Computed values

1. AgAl3 (space group I4/mmm): LDA volume per atom 16.0 Å^3/atom
2. Li2ZrN2 (space group P-3m1), -1.6% biaxial strain in the (0001) plane: PBEsol on HSE06 bands+SOC (remark: doubtful) 300 K electron mobility, perpendicular to the plane of strain 21.80 cm²/Vs
3. CsHgBr3 (space group Pm-3m): r²SCAN (remark: doubtful) volume per atom 35.3 Å^3/atom [measured: volume 38.42 Å³/atom (diffraction)]
4. K7NaS4 (space group P-43m): LDA formation energy from the elements -1.17 eV/atom
5. CaZn5 (space group P6/mmm): PBEsol single-crystal elastic constant C33 176.1 GPa, single-crystal elastic constant C44 52.72 GPa, VRH Poisson's ratio 0.235, polycrystalline P-wave velocity 4.732 km s⁻¹, shear sound speed (polycrystalline) 2.786 km s⁻¹, Debye temperature derived from elastic moduli 359.1 K
6. TiMo2CN2 (space group P-6m2): PBE volume per atom 10.1 Å^3/atom
7. AlGaP2 (space group R3m): LDA (remark: doubtful: it includes the strain energy of another functional's geometry) formation energy from the elements -0.50 eV/atom
8. NaNCO (space group R3m), ε_biax = -1.5% in the (0001) plane: PBEsol volume per atom 13.9 Å^3/atom [measured: unstrained NaNCO (R3m): volume 13.93 Å³/atom (diffraction)]
9. 2H-SiC (space group P63mc), at 20 GPa: PBEsol on HSE06 bands+SOC μn (directional avg., T = 300 K) 1550 cm²/Vs, μn (⊥ c, T = 300 K) 1410 cm²/Vs, 300 K electron mobility along the crystallographic c-axis 1828 cm²/Vs, hole mobility at room temperature averaged over x, y and z 108.6 cm²/Vs, basal-plane μp at room temperature 115.3 cm²/Vs, hole mobility parallel to c at room temperature 94.98 cm²/Vs [measured: SiC (4H) at ambient pressure: hole mobility 120 cm²/(V s) (300 K, bulk); SiC (4H, P63mc): electron mobility 1000 cm²/(V s) (along c, 298 K, light doping, 1e14 cm-3), hole mobility 115 cm²/(V s) (along c, 298 K, light doping, 1e14 cm-3); SiC (4H, P63mc) at ambient pressure: hole mobility 120 cm²/(V s) (in the basal plane, 298 K); SiC (6H, P63mc) at ambient pressure: electron mobility 400 cm²/(V s) (in the basal plane); SiC (phase not stated) at ambient pressure: electron mobility 1000 cm²/(V s)]
10. B1 ScN: LDA volume per atom 10.8 Å^3/atom [measured: volume 10.94 Å³/atom (diffraction)]
11. Hg2ZnTe3 (space group I-4m2), in the unit cell of Cd2ZnTe3: PBEsol mean nearest-neighbour distance 2.726 angstrom, mean Hg-site bond distance (CN = 4) 2.803 angstrom
12. cuprite (Cu2O), under 20 GPa pressure: HSE06 computed band gap 1.95 eV [measured: Cu2O (Pn-3m) at ambient pressure: band gap 2.17 eV (0 K, direct)]